With r²SCAN+rVV10, we obtain for Ruddlesden-Popper Sr2TiO4 (I4/mmm) an average volume per atom of 13 Å3/atom. When it is measured, the volume is 13.58 Å³/atom (diffraction).
Calculations on ordered Ge0.2Si0.8C (No. 82) with HSE06 yield an average volume per atom of 11 Å3/atom.
With r2SCAN, we obtain for Nb11WB12O (Amm2) (no spin) an average volume per atom of 11 Å3/atom.
With r2SCAN, we obtain for La2O3 (No. 137) an average volume per atom of 18 Å3/atom. In the lab, La2O3 (Ia-3) shows a volume of 18.62 Å³/atom (diffraction).
With r2SCAN, we obtain for Heusler GeLiNi2 an average volume per atom of 11 Å3/atom.
Calculations on AlIrOsZr (No. 216) with r2SCAN yield an average volume per atom of 16 Å3/atom.
With r2SCAN, we obtain for Ca25NiS24 (Immm) an average volume per atom of 23 Å3/atom.
With r2SCAN, we obtain for RbCa3FeNb3O13 (P21) an average volume per atom of 13 Å3/atom.
Calculations on N2ZnZr (No. 33) (no spin) with HSE06 yield an average volume per atom of 14 Å3/atom.
With r2SCAN, we obtain for NiAs-type MgTe (P63/mmc) an average volume per atom of 26 Å3/atom. Experimentally, MgTe (P63mc) has a volume of 32.42 Å³/atom (diffraction).
Calculations on SmPd2Al3 (P6/mmm) with r2SCAN yield an average volume per atom of 18 Å3/atom. In experiments on it, the volume is 17.76 Å³/atom (diffraction).
With r2SCAN, we obtain for Ca8Ge11O32Os (No. 12) an average volume per atom of 12 Å3/atom.
With r2SCAN, we obtain for AsLaRh (No. 109) an average volume per atom of 22 Å3/atom. In experiments on it, the volume is 21.84 Å³/atom (diffraction).
With r²SCAN+rVV10, we obtain for Hg2MnTe4Zn (No. 121) an average volume per atom of 32 Å3/atom.
With r²SCAN+rVV10, we obtain for BiCs3Te3 (No. 198) an average volume per atom of 49 Å3/atom.
Calculations on CrMgO6Sr2 (No. 225) with r²SCAN+U yield an average volume per atom of 11 Å3/atom.
Calculations on C4IrLa3 (No. 12) with r²SCAN+rVV10 yield an average volume per atom of 18 Å3/atom.
Calculations on AgBiSe2 (Pnma) with r²SCAN+rVV10 yield an average volume per atom of 26 Å3/atom. As measured, AgBiSe2 (R-3m) has a volume of 24.77 Å³/atom (diffraction).
With r2SCAN, we obtain for FeHfPt2 (No. 139) an average volume per atom of 16 Å3/atom.
With r2SCAN, we obtain for C5Hf5N5Sc2Zr3 (No. 13) an average volume per atom of 12 Å3/atom.
Calculations on Bi2NiO4 (No. 135) with r2SCAN yield an average volume per atom of 16 Å3/atom.
With r2SCAN, we obtain for AgS2Tm (No. 113) an average volume per atom of 21 Å3/atom.
Calculations on C2HfSnTh2 (No. 194) with PBEsol yield an average volume per atom of 20 Å3/atom.
Calculations on AlCuK2P2 (No. 115) with r²SCAN+rVV10 yield an average volume per atom of 21 Å3/atom.
Calculations on Hf13N16Ta3 (No. 221) with r2SCAN yield an average volume per atom of 11 Å3/atom.
With r2SCAN, we obtain for CeMnSi (No. 129) an average volume per atom of 21 Å3/atom.
Calculations on B2CaGeO6 (No. 15) with r2SCAN yield an average volume per atom of 9 Å3/atom.
With r2SCAN, we obtain for Ba2YNbO6 (Fm-3m) an average volume per atom of 15 Å3/atom. Experiment gives it a volume of 14.99 Å³/atom (diffraction).
With r2SCAN, we obtain for O2Zr (No. 11) an average volume per atom of 13 Å3/atom. Experiment gives O2Zr (P21/c) a volume of 11.73 Å³/atom (298 K, diffraction).
Calculations on Ni23O24Ru (No. 12) with r²SCAN+U yield an average volume per atom of 9 Å3/atom.
Calculations on Ba12O17Ru3 (No. 71) with r2SCAN yield an average volume per atom of 18 Å3/atom.
Calculations on CLu2MgSi (No. 63) with r2SCAN yield an average volume per atom of 19 Å3/atom.